formula & space group & system & method & remark & result & experiment \\
\hline
BN & P-6m2 & - & r2SCAN+rVV10 & without LO-TO splitting & highest-frequency Γ mode without LO–TO splitting 1367 cm-1 & BN (hexagonal, AA' stacking, P63/mmc): highest zone-centre phonon = 1366 cm⁻¹ (Raman spectroscopy) \\
MgO$_2$ & R-3m & +1.8% shear strain between [1-100] and [0001] & HSE06@PBE & - & computed band-gap energy 4.56 eV & MgO2 (Pa-3): optical gap = 4.41 eV (nanostructure, UV-Vis absorption) \\
Mg$_6$GaSn & P4/mmm & - & SevenNet-0 (machine-learned potential) & - & Hill-averaged shear modulus G$_H$ 7.53 GPa; polycrystalline Young's modulus (Hill) 21.25 GPa; C11 54.41 GPa; C12 32.42 GPa; C13 32.58 GPa; C33 53.21 GPa & - \\
W3ReS4Se4 & P3m1 & (0001) biaxial strain, ε = -2% & r2SCAN+D3(BJ) & - & strain along the (0001) plane normal 1.337 % & - \\
VMnNi6 & Pmm2 & - & PW91 & - & electronic density of states near the Fermi level (within about 0.2 eV) 0.816 states/eV per atom; spin polarization near the Fermi level -0.27 %; largest atomic spin magnetic moment 2.929 μB & - \\
Pb$_3$W$_2$O$_9$ & R-3c & - & HSE06@PBE & - & computed band-gap energy 4.12 eV & - \\
omega-phase Zr & - & - & SCAN & - & atomic volume 23.0 Å^3/atom & Zr (Im-3m): volume = 23.72 Å³/atom (diffraction) \\
Hf2TiS3Se3 & P3m1 & -2.4% biaxial strain in the (0001) plane & r2SCAN0 & doubtful: the step to a band edge, which was taken from another method's bands, may not hold here & computed E$_g$^dir 1.624 eV & - \\
NiSi$_2$ & Fm-3m & +2.4% biaxial strain in the (001) plane, other dimensions held & GFN1-xTB (tight binding) & - & strain energy per atom 10.01 meV atom⁻¹; mean biaxial stress (tension positive) 4.030 GPa & - \\
rocksalt SrTe & Fm-3m & - & PET-OMat-S (machine-learned potential) & - & Hill-averaged shear modulus G$_H$ 20.18 GPa; polycrystalline Young's modulus (Hill) 50.45 GPa; C11 75.62 GPa; C12 12.69 GPa; C44 14.87 GPa; VRH Poisson's ratio 0.250 & - \\
Gd5NiBi3 & P63/mcm & - & PBE+U & - & largest atomic spin magnetic moment 7.170 μB & - \\
CaCdCl$_4$ & P2/m & - & PBE+D4 & - & electron band mass 0.48 m_0 & - \\
Sr$_2$MoMnO$_6$ & P4/mmm & - & GGA-PBE & doubtful: it includes the strain energy of another functional's geometry & ΔH$_f$ -2.36 eV/atom & - \\
InBSb$_2$ & P-4m2 & - & r²SCAN & - & atomic volume 26.0 Å^3/atom & - \\
TiTaC & P3m1 & - & RPBE & doubtful: it includes the strain energy of another functional's geometry & ΔH$_f$ -0.61 eV/atom & - \\
BP & P-6m2 & - & GFN1-xTB (tight binding) & - & Hill-averaged shear modulus G$_H$ 37.34 GPa; polycrystalline Young's modulus (Hill) 96.17 GPa; C11 411.6 GPa; C12 155.6 GPa; C13 2.32 GPa; C33 22.82 GPa & BP (F-43m): shear modulus = 136 GPa, Young's modulus = 324 GPa \\
SiGe$_5$N$_8$ & Pm & +1.5% biaxial strain in the (001) plane, other dimensions held & LDA & - & computed E$_g$^dir 2.343 eV & - \\
Ba$_2$ZrSnO$_6$ & P4/mmm & +2.4% biaxial strain in the (001) plane & LDA & - & strain energy per atom 16.40 meV atom⁻¹; mean biaxial stress (tension positive) 7.675 GPa & - \\
TaNbN$_2$ & Imm2 & - & GGA-PBE & doubtful & static ε$_r$ 25.9 & - \\
Zn3SSeTe & P3m1 & (11-20) biaxial strain, ε = +1.5% & SevenNet-l3i5 (machine-learned potential) & - & strain energy per atom 2.866 meV atom⁻¹; mean biaxial stress (tension positive) 1.261 GPa & - \\
BaZrGa2Pb2 & Amm2 & - & GGA-PBE & - & electronic density of states near the Fermi level (within about 0.2 eV) 0.552 states/eV per atom & - \\
AlNbO4 & I41/a & - & SevenNet-l3i5 (machine-learned potential) & - & C44 15.88 GPa; VRH Poisson's ratio 0.412; polycrystalline longitudinal sound velocity 7.183 km/s; transverse sound velocity v$_t$ of the polycrystalline aggregate 2.782 km/s; θ$_D$^el 435.6 K & - \\
CuSnSb$_2$ & R3m & - & GGA-PBEsol & - & softest optical mode frequency at q = 0 (negative if unstable) 35.05 cm-1 & - \\
HfGe$_2$WO$_8$ & Cmm2 & - & GGA-PBEsol & - & computed band-gap energy 0.00 eV & - \\